- ScSeO (P$\bar{1}$): HSE06 volume 18.9 Å³ per atom
- VFe$_8$ (I4/mmm), (001)-plane biaxial strain: -1.5%: MACE-MPA-0 (machine-learned potential) volume 11.8 Å³ per atom
- CH$_6$F$_6$N$_3$As (R$\bar{3}$m): r2SCAN+rVV10 volume 9.2 Å³ per atom
- vacancy-ordered double perovskite cesium tellurium chloride: PBEsol volume 31.5 Å³ per atom [lab value: volume 31.69 Å³/atom (diffraction)]
- L12 Fe$_3$Pt, (111)-plane biaxial strain: -0.5%: r²SCAN volume 13.1 Å³ per atom [lab value: unstrained Fe3Pt (Pm-3m): volume 14.49 Å³/atom (diffraction)]
- Al3In2P2Sb3 (Cm): r²SCAN volume 27.7 Å³ per atom
- SrCd2InGe (I4mm): PET-OMAD-S (machine-learned potential) volume 24.7 Å³ per atom
- NaCu$_2$VS$_4$ (P$\bar{4}$2m), uniaxial [110] strain of +2.4%: PBEsol volume 24.4 Å³ per atom
- Sc$_4$Ir$_3$ (R$\bar{3}$m), uniaxial [11$\bar{2}$0] strain of +1%: PBEsol volume 18.2 Å³ per atom
- SrCoF6 (R-3m): PET-OMat-S (machine-learned potential) volume 12.8 Å³ per atom
- NbAl$_8$ (I4/mmm): r²SCAN volume 16.1 Å³ per atom
- Ca$_5$N$_2$SeS (Cm): r²SCAN volume 21.4 Å³ per atom
- Zn$_2$Sb$_2$O$_7$ (C2/m), uniaxial [001] strain of +1.2%: HSE06 volume 14.6 Å³ per atom
- CuClI (P$\bar{1}$), uniaxial [100] strain of -0.75%: r2SCAN+D3(BJ) volume 25.6 Å³ per atom
- Pb2SiGe2 (R3m): PBEsol volume 27.8 Å³ per atom
- HfGeSi2O8 (P3): PBEsol volume 18.7 Å³ per atom
- Cd3Cu2O5 (Immm): r²SCAN volume 11.9 Å³ per atom
- YMn2Ga2 (I4/mmm): MACE-MPA-0 (machine-learned potential) (remark: not the ground state) volume 17.8 Å³ per atom
- PbGeBr$_4$ (P2/m): r2SCAN+rVV10 volume 32.0 Å³ per atom
- FeCo$_4$In$_5$ (P4/mmm): PBEsol volume 14.8 Å³ per atom
- LaAgInGa$_2$ (Imm2): BEEF-vdW volume 23.3 Å³ per atom
- HfCuGa2 (Cmcm), at 8 GPa: r2SCAN+D3(BJ) volume 14.6 Å³ per atom
- Mo$_4$WAl (C2/m), (001)-plane biaxial strain: -1%: HSE06 volume 15.2 Å³ per atom
- LuScSb (I4/mmm): r²SCAN volume 24.5 Å³ per atom
- VRu$_3$ (Pm$\bar{3}$m): MS-PBEl volume 13.4 Å³ per atom
- AlTe$_3$ (Cmcm): r2SCAN+D3(BJ) volume 30.7 Å³ per atom
- AlGaN$_2$ (P3m1), uniaxial [11$\bar{2}$0] strain of -1.2%: PBEsol volume 10.9 Å³ per atom
- CeFeSi (P4/nmm): PET-OMat-S (machine-learned potential) volume 18.1 Å³ per atom
- Mo$_6$Co$_7$ mu phase: PBEsol volume 12.3 Å³ per atom [lab value: volume 12.90 Å³/atom (diffraction)]
- RbK4CuSb2 (R-3m): PBEsol+D3 volume 34.1 Å³ per atom
- WNi2Si3 (R3m): r²SCAN volume 13.6 Å³ per atom
- Cs$_2$PbCl$_4$ (C2/m): N12 (remark: doubtful: it relaxed to a cell whose proportions differ from the given one's by over 8%) volume 37.2 Å³ per atom